Simulation summary

MgMnCo2 in P4/mmm, -2.25% biaxial strain in the (001) plane by r2SCAN -> lowest zone-centre optic mode frequency (negative when imaginary) 197.8 cm⁻¹
hexagonal AlZr4InC2 in P-6m2, on the lattice of MgZr4InC2 by PBEsol -> D(E) averaged from about 0.2 eV below to about 0.2 eV above E_F 0.307 states/eV per atom
rhombohedral Mg2HfTiO6 in R3 by mBJ (remark: doubtful) -> CBM effective mass 7.18 m₀
2H-tantalum(IV) sulfide, +3% uniaxial strain along [11-20], other dimensions held by r2SCAN+D3(BJ) (remark: without LO-TO splitting) -> highest phonon wavenumber at q = 0 (without LO–TO splitting) 403 cm⁻¹ [measured: unstrained TaS2 (2H, P63/mmc): highest zone-centre phonon = 404 cm⁻¹ (single crystal, 300 K, Raman spectroscopy)]
Sc2PbZrO6 in R3 by PBEsol -> C13 94.01 GPa, C33 195.9 GPa, C44 57.54 GPa, Poisson's ratio (Voigt–Reuss–Hill average) 0.319, polycrystalline longitudinal sound velocity 6.114 km s⁻¹, aggregate shear-wave velocity V_S 3.152 km s⁻¹
hexagonal Hf4AgC2S in P-6m2 by MACE-MPA-0 (machine-learned potential) -> ΔH_f -0.9 eV/atom
orthorhombic potassium niobium oxide in Amm2 by HSE06 -> theoretical E_g^dir 4.360 eV
RbCd4P2As in P4/mmm by PBEsol -> C33 40.54 GPa, C44 5.22 GPa, Poisson's ratio (Voigt–Reuss–Hill average) 0.319
KRbF4 in Cmmm by r2SCAN+D3(BJ)-ATM (remark: doubtful: the cell and its end members may not have kept one structure) -> alloy formation enthalpy from the I4/mmm parent compounds RbF2 and KF2 8.488 meV atom⁻¹
monoclinic Tl3In2Cl2Br3 in Cm, +2.4% biaxial strain in the (001) plane, other dimensions held by HSE06 -> avg. NN distance r_NN 3.298 Å, minimum first-shell coordination distance d_min of In 3.232 Å, longest In bond length in the first coordination shell 3.429 Å
monoclinic nickel gallium sulfide in C2/m, -4.5% uniaxial strain along [010], other dimensions held by r2SCAN+rVV10 -> highest Γ-point phonon frequency of the simulation cell 461.9 cm⁻¹, maximum local spin moment 1.382 μ_B, strain energy 18.00 meV atom⁻¹, longitudinal stress in uniaxial tension (+) or compression (−) -6.874 GPa
tetragonal LuScSi in I4/mmm by PBEsol -> lowest zone-centre optic mode frequency (negative when imaginary) 81.77 cm⁻¹